Calculated properties

formula, space group, case, method, remark, result, measured
AuRhLa3, -, "(110) surface slab, about 12 Å thick (on the ordered crystal's own axes), with Lu for the outermost La", DFT-HSE06, -, DOS within ~0.2 eV of EF 0.815 states/eV per atom, -
Sn2KS4, Cm, -, DFT-HSE06, -, theoretical E_gap 2.63 eV, -
Ag2KRb3Sb2, Pm, "sodium substituting for potassium (Na_K), 1 in 4", DFT-PBEsol, -, theoretical largest gap near EF 1.099 eV; theoretical E_LUMO − E_HOMO 1.099 eV, -
ZnGeO3, Pnma, "Ga substituting for Ge, 1 in 8", DFT-r2SCAN, -, total magnetization of the cell 0.961 μB; maximum local spin moment 0.059 μB, -
Pt2CoRh6, -, "(100) surface slab, about 11 Å thick (on the ordered crystal's own axes), with Ir for the outermost Rh", DFT-r2SCAN, -, net spin moment 0.67 Bohr magnetons per atom, -
NbBa2N3, C2/c, "neutral niobium vacancy (V_Nb), 24-atom cell, from the pure elements", MS1, doubtful: it includes the strain energy of another functional's geometry, formation energy E_f 10.94 eV, -
perovskite RuCaO3, -, -, DFT-r2SCAN, -, lattice parameter along the a axis 5.540 Å; lattice parameter b 7.658 Å; unit-cell edge length c 5.344 Å; ρ_calc 5.541 g cm⁻³; mean nearest-neighbour (NN) spacing 2.051 Å; minimum nearest-neighbour distance 1.985 Å, "a = 5.531, b = 7.646, c = 5.341 Å (diffraction, on the paper's own axes)"
RuSrGe3, I4mm, "osmium substituting for ruthenium (Os_Ru), 1 in 5", DFT-HSE06, -, DOS within ~0.4 eV of EF 0.449 states/eV per atom, -
NbZr4C4, -, "(001) surface slab, about 9 Å thick (on the ordered crystal's own axes), with Ge for the outermost C", DFT-r2SCAN, -, E_vac − EF 4.49 eV, -
Mo3WC4, Pmn21, -, PET-OMAD-S (machine-learned potential), -, B0 335 GPa, -
Al9CuMoW, P312, -, r2SCAN+SOC, -, DOS within ~0.4 eV of EF 0.448 states/eV per atom, -
InCaAs, P4/nmm, "(110) surface, 11.7 Å film", DFT (LDA), doubtful: it includes the strain energy of another functional's geometry, surface energy σ 0.52 J/m2, -